[r²SCAN+U] tavorite vanadium fluorophosphate: Λ_50 (r2SCAN+U phonon BTE, 300 K) = 27.2 nm, 4-phonon to total scattering rate ratio τ_4ph⁻¹/τ_tot⁻¹ for heat-carrying modes (phonon BTE, r2SCAN+U, 300 K) = 10.0 %
[r²SCAN's bands fitted to HSE06's (with spin-orbit coupling)] CuZnGaSe3 (Cm, No. 8), temperature: 600, bands: hse06, carriers: electrons, doping: 19: input bandgap (HSE06+SOC) = 1.22 eV
[r²SCAN+rVV10] Ca3BN3 (P4/mmm, No. 123): crystal density = 2.85 g cm⁻³, signed distance to the hull of all other phases (positive above) = -61 meV atom⁻¹, E_coh = 5.22 eV/atom
[r²SCAN] HP-LaPdSn: average volume per atom = 24.1 Å³ per atom
[r²SCAN] KSmO2 (R-3m, No. 166): crystal density = 5.39 g cm⁻³, signed distance to the hull of all other phases (positive above) = -129 meV atom⁻¹; vs experimental value: density 5.45 g/cm³ (α-NaFeO2 type, X-ray density)
[an optimally tuned hybrid] geikielite (MgTiO3) (R-3): computed VBM–CBM gap = 6.06 eV; vs experimental value: band gap 3.7 eV (298 K)
[r²SCAN] Y2B3 (Cmcm, No. 63): average volume per atom = 14.5 Å³ per atom
[r²SCAN] cobalt aluminate spinel: first peak position above the first inflection point = 7.1 eV
[r²SCANh] MgBe2As2 (P-3m1): ΔH_f = -0.46 eV/atom
[r²SCAN] Gd3Ni6Si2 (Im-3m), (100) surface: surface energy γ = 1.61 J/m2
[r²SCAN] TaNb2B4 (Immm, No. 71): crystal density = 9.35 g cm⁻³, signed distance to the hull of all other phases (positive above) = 15 meV atom⁻¹, E_coh = 7.34 eV/atom, DOS(E_F) = 0.27 per eV per atom
[r²SCAN with the coupling to phonons] HoRuSi2 (P2_1/m, No. 11): r2SCAN electronic specific heat coefficient γ, including any spin-orbit correction = 4.84 mJ/(mol K²)
[r²SCAN] HfZrSeS5 (Pm, No. 6): ΔH_f = -1.37 eV/atom
[r²SCAN+rVV10] ZnZrNb2O8 (P2, No. 3): magnetic moment per atom = 0.00 μB/atom
[HSE06 with spin-orbit coupling where it matters, over all directions] MgIn2GeN4 (I-42m, No. 121): CBM effective mass = 0.18 m0
[r²SCAN+U] MgMo2O4 (Fd-3m, No. 227): bulk modulus = 158 GPa
[r²SCAN+rVV10] Sc7Ga2Te2 (C2/m, No. 12): bulk modulus = 72 GPa
[r²SCAN+rVV10] Al2TeSe4 (I4/m, No. 87): ΔH_f = -0.72 eV/atom
[OFR2] Fe8Ga (I4/mmm, No. 139): average volume per atom = 11.3 Å³ per atom
[r²SCAN] Zn5Se4S (R3m, No. 160), temperature: 900, carriers: holes, doping: 19: AMSET peak σS² along the most favorable axis divided by σS² along the least favorable axis at equal p-type doping and 900 K = 2.2, dimensionless figure of merit at 900 K, optimized over hole concentration, for an assumed phonon thermal conductivity = 0.49, hole deformation potential = 2.2 eV, electronic relative permittivity ε_el provided to AMSET = 6.2, static dielectric constant ε_s (AMSET input) = 9.3, effective phonon energy for polar optical scattering = 33 meV
[HSE06] scheelite-type BaWO4 (I41/a) (remark: without LO-TO splitting): highest Γ-point phonon frequency = 960 cm^-1; vs experimental value: highest zone-centre phonon 924 cm⁻¹ (scheelite, tetragonal, powder, Raman)
[r²SCAN] VFe (Fd-3m, No. 227): maximum local magnetic moment = 2.23 Bohr magnetons, magnetization = 0.14 T, abs(P(E_F)) = 28 %; vs experimental value: VFe (CuZn type, Pm-3m): saturation moment per atom 0.49 μB (0 K, ordered state); VFe (Pm-3m): ordered moment 0.91 μB (for Fe, ordered alloy, average Fe moment)
[HSE06] Ca5Ge2N6 (C2/c, No. 15): computed minimum vertical gap between the valence and conduction bands = 3.36 eV
[Boltzmann equation in PET-OMat, on a structure that the potential relaxed and DFT didn't] ZnGa2O4 (Fd-3m), temperature: 300: coherence fraction κ_C/κ_L at 300 K (MLIP, BTE) = 3.88 %, proportion of heat-carrying phonon scattering due to 4-phonon interactions at 300 K (Peierls-Boltzmann equation, machine-learning force field) = 4.1 %, Λ_50 at 300 K (phonon BTE, MLIP) = 109.6 nm, a-axis lattice thermal conductivity at 300 K (BTE, machine-learned potential) = 18.47 W/m-K, b-axis lattice thermal conductivity at 300 K (machine-learned interatomic potential, phonon BTE) = 18.47 W/m-K, lattice thermal conductivity along the c axis at 300 K (BTE, MLIP) = 18.47 W/m-K; vs experimental value: thermal conductivity 22.1 W/(m K) (single crystal, 295 K, laser flash diffusivity)
[r²SCAN] La5AuIn2 (Pbam, No. 55): ΔH_f = -0.56 eV/atom
[r²SCAN] double perovskite La2CoIrO6(111) surface: surface energy γ = 1.37 J/m2
[HSE06] Ga4SnSb2Se (I-4, No. 82): computed VBM–CBM gap = 0.50 eV
[the Boltzmann equation for a metal (r²SCAN, scaled by Ziman's formula, with PBEsol's spin-orbit correction)] PdSn4 (Ccce, No. 68): ρ_ph(77 K) from Ziman's formula (r2SCAN, with any SOC correction) = 7.11 μΩ·cm
[r²SCAN+rVV10] Ba4VN4 (P-1, No. 2): shear modulus G = 17 GPa, Young's modulus = 44 GPa
[Boltzmann equation in r²SCAN, with Hg's mass set to 50] Y2HgO4 (P-3m1), temperature: 300, mass of: Hg, mass: 50.0: relative coherence contribution to the lattice thermal conductivity at 300 K (BTE, r2SCAN, one element's mass changed) = 2.50 %, r2SCAN BTE 4ph share of heat-carrying phonon scattering at T = 300 K with mass substitution on one element = 6.0 %, phonon mean free path at 50% cumulative lattice thermal conductivity at 300 K (BTE, r2SCAN, one element's mass changed) = 28.6 nm, κ_L along a at 300 K (BTE, r2SCAN, one element's mass modified) = 8.03 W/m-K, phonon thermal conductivity along the b axis at T = 300 K from r²SCAN Boltzmann transport calculations with the mass of one atomic species modified = 8.03 W/m-K, κ_ph ∥ c (300 K, phonon BTE, DFT-r2SCAN, modified mass for one element) = 6.58 W/m-K
[Eliashberg theory (on r²SCAN's linear response, with PBEsol's spin-orbit correction)] Ta2Ge (I4/mcm, No. 140), spin-orbit: if heavy: isotropic Eliashberg T_c = 1.3 K, T_c (anisotropic Eliashberg, r2SCAN, any SOC correction included) = 1.7 K, total EPC strength = 0.54, logarithmic average phonon frequency ω_log in r2SCAN, including any spin-orbit correction = 12.8 meV, r2SCAN electronic specific heat coefficient γ, including any spin-orbit correction = 5.39 mJ/(mol K²), London magnetic penetration depth of the defect-free crystal (r2SCAN plus any SOC correction) = 90 nm; vs experimental value: Ta2Ge (phase not stated): superconducting temperature 1.6 K
[r²SCAN] C15 LuNi2: ΔH_f = -0.46 eV/atom